r²SCAN gives Co2 Ni1 O6 (P-31m, No. 162) a formation energy of -0.96 eV per atom.
r²SCAN gives NaIr4CdGe4 (P4/mmm) a net magnetic moment μ of 0.00 μB/atom.
r2SCAN+U gives MgCoO2 (I-42d) a mean atomic volume of 11.9 A^3/atom.
r²SCAN gives H1 Sb2 Zr4 (I4/mmm, No. 139) a mean atomic volume of 19.7 A^3/atom.
r2SCAN+U predicts that ordered Cs0.5K0.5NiF3 (P4/mmm, No. 123) has an energy relative to competing phases of 32 meV/atom.
r2SCAN+U predicts that Br6 Co1 Zr1 (P-31c, No. 163) (remark: the magnetic order is undecided) has a maximum local moment m_max of 2.67 μ_B, a saturation magnetisation μ_0M_s of 0.00 T and a lowest energy among non-FM spin configurations, referenced to FM of 0.0 meV per magnetic atom.
r²SCAN predicts that Ge2 Rh2 U1 (P4/nmm, No. 129) has a maximum local moment m_max of 2.41 μ_B, a saturation magnetisation μ_0M_s of 0.00 T, a Fermi-level spin polarization magnitude of 0.0 % and a lowest energy among non-FM spin configurations, referenced to FM of -33 meV per magnetic atom.
HSE gives Ba1 Fe2 O5 Ra1 (Immm, No. 71) a calculated energy gap of 1.90 eV.
RPBE against the same mixture predicts that Sr3Sc2Si3O12 (Ia-3d) (compare: mixture) has a RPBE energy relative to the mixture of competing phases of 47 meV/atom.
r²SCAN predicts that Al1 Mg1 N3 Zr1 (R3m, No. 160) has a ρ of 4.52 g cm⁻³, an energy relative to competing phases of 105 meV/atom and a crystal binding energy relative to isolated atoms of 5.74 eV per atom.
r²SCAN gives H1 Rh1 Sc1 Si1 (Pnma, No. 62) a ρ of 6.01 g cm⁻³, a crystal binding energy relative to isolated atoms of 4.99 eV per atom and an electronic DOS g(EF) of 0.53 per eV per atom.
r²SCAN gives Li6Zn5O8 (P1) a net magnetic moment μ of 0.00 μB/atom.
r2SCAN+U gives NaNiMnF6 (P1) a ρ of 3.68 g cm⁻³ and an energy relative to competing phases of 61 meV/atom.
GGA-PBE gives TiMo4B15 (P-62m) a net magnetic moment μ of 0.00 μB/atom.
r²SCAN gives Al1 Mn2 Ni4 Si1 (R-3m, No. 166) a net magnetic moment μ of 1.12 μB/atom.
PBE0 gives N2 Sn1 Sr1 (I-42d, No. 122) a formation energy of -0.34 eV per atom.
r2SCAN+rVV10 predicts that CsCl-type SrTe has a net magnetic moment μ of 0.00 μB/atom.
r²SCAN predicts that Ir1 Pd1 Se2 (P4_2/m, No. 84) has a compression modulus of 115 GPa.
PBEsol+U+V (U and V by linear response) gives Co3 Cr1 Li4 O8 (R-3m, No. 166) (element: Cr) a band gap calculated with PBEsol+U+V of 3.81 eV.
r²SCAN predicts that rock-salt NaBr (Fm-3m) has a mean atomic volume of 26.3 A^3/atom. As measured, NaBr (Fm-3m) has a volume of 26.65 Å³/atom (305 K, diffraction).
r²SCAN predicts that As1 O4 Sc1 (P2/c, No. 13) has a mean atomic volume of 10.3 A^3/atom.
r2SCAN+rVV10 predicts that Ge1 Li1 N1 (R-3m, No. 166) has a shear modulus of 19 GPa and an E of 50 GPa.
r²SCAN predicts that rhombohedral Fe2(SO4)3 has a calculated energy gap of 2.03 eV.
r2SCAN+rVV10 predicts that ordered ZrBr2.5Cl0.5 (Amm2, No. 38) has a mean atomic volume of 30.1 A^3/atom.